Calculated properties

With HISS, we obtain for a Cl_F center (site 1 of 5) in TiZr2NaF11 [C2/m, #12] (site fraction 1/22) a theoretical largest eigenvalue gap in the neighborhood of the Fermi level of 4.116 eV, a theoretical electronic gap between occupied and empty levels of 2.748 eV, a net spin magnetic moment per cell of 4 μB and a largest atomic spin magnetic moment of 1.551 μB.

With HSE, we obtain for a Ga_Bi center in zircon-type bismuth vanadate (site fraction 1/6) a theoretical largest eigenvalue gap in the neighborhood of the Fermi level of 3.990 eV and a theoretical electronic gap between occupied and empty levels of 3.990 eV.

Calculations on a Cl_O center (site 3 of 3) in lutetium pyrogermanate [C2/m, #12] (site fraction 1/21) with HSE yield a theoretical largest eigenvalue gap in the neighborhood of the Fermi level of 2.551 eV, a theoretical electronic gap between occupied and empty levels of 1.802 eV, a net spin magnetic moment per cell of 1 μB and a largest atomic spin magnetic moment of 0.149 μB.

Calculations on a Bi_Te center (site 1 of 6) in Zn2HgTe3 [Cm, #8] (site fraction 1/18) with HSE yield a theoretical largest eigenvalue gap in the neighborhood of the Fermi level of 0.787 eV and a theoretical electronic gap between occupied and empty levels of 0.000 eV.

With HSE, we obtain for Ac2NOCl [P3m1, #156] a theoretical largest eigenvalue gap in the neighborhood of the Fermi level of 2.721 eV and a theoretical electronic gap between occupied and empty levels of 2.721 eV.

With HSE, we obtain for Ga7N2P5 [I-4m2] a theoretical largest eigenvalue gap in the neighborhood of the Fermi level of 1.175 eV and a theoretical electronic gap between occupied and empty levels of 1.175 eV.

With PBEsol+D3, we obtain for a Pb_Ga center (site 1 of 3) in ordered In0.25Ga0.75Te0.25S0.75 [P3m1, #156] (site fraction 1/12) a theoretical largest eigenvalue gap in the neighborhood of the Fermi level of 0.204 eV and a theoretical electronic gap between occupied and empty levels of 0.000 eV.

Calculations on wurtz-kesterite ZnLi2GeSe4 with HSE yield a theoretical largest eigenvalue gap in the neighborhood of the Fermi level of 2.893 eV and a theoretical electronic gap between occupied and empty levels of 2.893 eV. In the lab, ZnLi2GeSe4 (Pc) shows a band gap of 2.5 eV (powder, diffuse reflectance).

With AM05, we obtain for BaO8Cl2 [Fddd, #70] a theoretical largest eigenvalue gap in the neighborhood of the Fermi level of 5.884 eV and a theoretical electronic gap between occupied and empty levels of 5.884 eV.

With GW (G0W0@r²SCAN), we obtain for ZnBeSe2 [Pna21, #33] a theoretical largest eigenvalue gap in the neighborhood of the Fermi level of 3.916 eV and a theoretical electronic gap between occupied and empty levels of 3.916 eV.

Calculations on a neutral O interstitial in MgZrGe2O7 [C2] (33-atom cell) with HSE yield a theoretical largest eigenvalue gap in the neighborhood of the Fermi level of 3.028 eV, a theoretical electronic gap between occupied and empty levels of 3.028 eV, a net spin magnetic moment per cell of 2 μB and a largest atomic spin magnetic moment of 1.424 μB.

Calculations on an Al_Si center in InNaSi2O6 [C2/c, #15] (site fraction 1/8) with HSE yield a theoretical largest eigenvalue gap in the neighborhood of the Fermi level of 3.412 eV, a theoretical electronic gap between occupied and empty levels of 2.057 eV, a net spin magnetic moment per cell of 1 μB and a largest atomic spin magnetic moment of 0.770 μB.

Calculations on an As_Mg center (6-fold site) in ordered inverse spinel magnesium orthotitanate (site fraction 1/8) with r²SCAN+D3(BJ) (remark: doubtful) yield a theoretical largest eigenvalue gap in the neighborhood of the Fermi level of 1.562 eV.

Calculations on a Zr_Ti center in TiSr3O5 [I4/mcm, #140] (site fraction 1/4) with r²SCAN50 yield a theoretical largest eigenvalue gap in the neighborhood of the Fermi level of 7.860 eV and a theoretical electronic gap between occupied and empty levels of 7.860 eV.

With r²SCAN+D4, we obtain for rhombohedral arsenic telluride a theoretical largest eigenvalue gap in the neighborhood of the Fermi level of 0.267 eV and a theoretical electronic gap between occupied and empty levels of 0.267 eV. In experiments on As2Te3 (C2/m), the band gap is 1.0 eV (298 K).

Calculations on manganese sulfide [I-4m2, #119] with HSE12 yield a theoretical largest eigenvalue gap in the neighborhood of the Fermi level of 4.033 eV, a theoretical electronic gap between occupied and empty levels of 4.033 eV and a largest atomic spin magnetic moment of 4.487 μB. Experiment gives MnS (α, Fm-3m) an ordered moment of 5 μB (for Mn, low temperature, neutron diffraction).

Calculations on In2Al5P4Sb3 [Cm] with HSE yield a theoretical largest eigenvalue gap in the neighborhood of the Fermi level of 1.048 eV and a theoretical electronic gap between occupied and empty levels of 1.048 eV.

Calculations on Zn substituting for Tl (site 1 of 2) in RbScTl2Cl6 [R3] (12.5% Zn) with HSE yield a theoretical largest eigenvalue gap in the neighborhood of the Fermi level of 3.621 eV, a net spin magnetic moment per cell of 1 μB and a largest atomic spin magnetic moment of 0.278 μB.

Calculations on Ga substituting for Zn (site 2 of 4) in Hg3Zn4Te7 [P1] (1 in 8) with r²SCAN+D3(BJ)-ATM yield a theoretical largest eigenvalue gap in the neighborhood of the Fermi level of 0.413 eV and a theoretical electronic gap between occupied and empty levels of 0.000 eV.

Calculations on a neutral As vacancy in GaAsS3Se [P1] (36-atom cell) with HSE yield a theoretical largest eigenvalue gap in the neighborhood of the Fermi level of 1.032 eV, a theoretical electronic gap between occupied and empty levels of 1.030 eV, a net spin magnetic moment per cell of 1 μB and a largest atomic spin magnetic moment of 0.302 μB.

With HSE06+D3(BJ), we obtain for a neutral Cu_i center in BiSAt [P21/m, #11] (simulation box of 24 atoms) a theoretical largest eigenvalue gap in the neighborhood of the Fermi level of 1.634 eV and a theoretical electronic gap between occupied and empty levels of 0.000 eV.

With HSE06+D3(BJ), we obtain for In substituting for Ge (next to 6 Se) in Sn2Ge2SSe7 [P1] (1 in 4) a theoretical largest eigenvalue gap in the neighborhood of the Fermi level of 0.500 eV and a theoretical electronic gap between occupied and empty levels of 0.000 eV.

Calculations on Bi substituting for Cd (site 1 of 2) in MgCd3Te4 [Amm2] (16.7% Bi) with B1WC (remark: doubtful: the run may have ended in a false, metastable or unconverged electronic or spin state) yield a theoretical largest eigenvalue gap in the neighborhood of the Fermi level of 0.512 eV, a net spin magnetic moment per cell of 0.500 μB and a largest atomic spin magnetic moment of 0.171 μB.

With GGA-PBEsol, we obtain for ScInAl2N4 [C2/m] a theoretical largest eigenvalue gap in the neighborhood of the Fermi level of 1.932 eV and a theoretical electronic gap between occupied and empty levels of 1.932 eV.

Calculations on SnAg2MgSe4 [I-42m, #121] with RS-DDH (remark: doubtful) yield a theoretical largest eigenvalue gap in the neighborhood of the Fermi level of 1.003 eV.

Calculations on a neutral V_N center (site 1 of 6) in Al2InB3N6 [Cm, #8] (simulation box of 36 atoms) with DFT-LDA (remark: doubtful: the moment doesn't fit the electron count, so bands are partly filled on this k-mesh) yield a theoretical largest eigenvalue gap in the neighborhood of the Fermi level of 0.260 eV and a theoretical electronic gap between occupied and empty levels of 0.000 eV.

Calculations on an As_Al center (site 3 of 3) in aluminum tetraoxycarbide [Cmc21, #36] (site fraction 1/16) with mBEEF yield a theoretical largest eigenvalue gap in the neighborhood of the Fermi level of 3.710 eV and a theoretical electronic gap between occupied and empty levels of 3.710 eV.

With HSE, we obtain for a neutral Se vacancy (site 2 of 6) in YTlP2Se6 [P21] (40-atom cell) a theoretical largest eigenvalue gap in the neighborhood of the Fermi level of 2.132 eV and a theoretical electronic gap between occupied and empty levels of 2.132 eV.

Calculations on a neutral V_Na center (site 1 of 2) in PbCdNa2O4 [P2/m, #10] (simulation box of 32 atoms) with r²SCAN yield a theoretical largest eigenvalue gap in the neighborhood of the Fermi level of 0.738 eV and a theoretical electronic gap between occupied and empty levels of 0.000 eV.

Calculations on S substituting for O (5-fold site) in orthorhombic CaTiO3 [Pnma] (1 in 24) with PBEsol+U yield a theoretical largest eigenvalue gap in the neighborhood of the Fermi level of 2.474 eV and a theoretical electronic gap between occupied and empty levels of 2.474 eV. Experiment gives undoped CaTiO3 (Pnma) a band gap of 3.3 eV (powder, diffuse reflectance).

Calculations on a Bi_Ag center (site 1 of 2) in silver thioarsenate [Pmn21, #31] (site fraction 1/12) with B1WC yield a theoretical largest eigenvalue gap in the neighborhood of the Fermi level of 1.838 eV and a theoretical electronic gap between occupied and empty levels of 1.838 eV.

With DD-RSH-CAM, we obtain for monoclinic scandium oxide a theoretical largest eigenvalue gap in the neighborhood of the Fermi level of 6.651 eV and a theoretical electronic gap between occupied and empty levels of 6.651 eV. Experiment gives Sc2O3 (Ia-3) a band gap of 5.7 eV.